Simulation summary

YTaN2O (Pmc2_1, no. 26), neutral V_N center (site 1 of 2), supercell of 40 atoms
functional: HSE
calculated largest spacing between adjacent energy levels near the Fermi level: 1.633 eV
calculated occupied-unoccupied gap: 0.000 eV
observed: undoped YTaN2O (alloy, Pnma): band gap = 2.1 eV (diffuse reflectance)

Pt5Ag3 (Cm), neutral O interstitial, 32-atom cell, Pt-rich
functional: r²SCAN
defect formation energy: 1.3 eV

NiGaSn (F-43m), neutral Sn interstitial, 24-atom cell, from the pure elements
functional: GGA-PBEsol
defect formation energy: 2.7 eV

Y5Bi4Se (I4/m, no. 87), (110) face, 20.6 Å thick
functional: DFT-LDA
near-Fermi-level density of states (DOS, window half-width ≈ 0.2 eV): 0.291 states/eV per atom